Calculated properties

SnGeBi4Te8 in Cm
functional: r²SCAN+D3(BJ)
volume: 33.5 Å³/atom

Ac2Y4O8IBr in I4/mmm
functional: r2SCAN
volume: 19.5 Å³/atom

RuNiPtTi in F-43m
functional: SOGGA
volume: 13.5 Å³/atom

Ga2Sn4BiAs in Aem2, +1.2% biaxial strain parallel to (001)
functional: r2SCAN
volume: 31.9 Å³/atom

Li4CoN2 in Immm
functional: PET-OMat-S (machine-learned potential)
volume: 12.1 Å³/atom

GeSn6C in R3m, pressurized to 8 GPa
functional: r2SCAN
volume: 25.9 Å³/atom

ZrFeRhGa in F-43m
functional: r2SCAN
volume: 14.6 Å³/atom

AgCu2O4 in Imma, -0.5% biaxial strain parallel to (010)
functional: PBEsol
volume: 12.4 Å³/atom

CsLaCdTe3 in Cmcm
functional: PBEsol
volume: 38.6 Å³/atom
observed: volume = 39.28 Å³/atom (293 K, diffraction)

W2MnPtNi2 in P4mm
functional: PBEsol
volume: 13.2 Å³/atom

TiSi2-type titanium digermanide
functional: PET-OMat-S (machine-learned potential)
volume: 16.2 Å³/atom
observed: volume = 15.97 Å³/atom (diffraction)

ScTaPt4Ga2 in P-6m2, pressurized to 3 GPa
functional: PBEsol
volume: 16.2 Å³/atom

Y4AsSb2Se in P2/m
functional: r²SCAN+SOC
volume: 27.0 Å³/atom

CaCu4SbAs in Cmmm, at 12 GPa
functional: WC
volume: 14.9 Å³/atom

Ti2InSi in P4/mmm
functional: PBEsol
volume: 16.2 Å³/atom

Mo6RhPd in Pm-3
functional: HSE06
volume: 15.1 Å³/atom